- A15 triniobium aluminide in Pm-3n: DFT-PBEsol volume 17.0 Å³/atom
- BaSrCd4As4 in P-3m1, 2/2 superlattice: MACE-MPA-0 (machine-learned potential) volume 27.4 Å³/atom
- CdHgZn2Te4 in P3m1, 1/1 superlattice: Stillinger-Weber (force field) volume 31.0 Å³/atom
- Cu3Sn in P6_3/mmc: DFT-PBE volume 14.7 Å³/atom; vs observed: Cu3Sn (Cmcm): volume 14.28 Å³/atom (293 K, diffraction)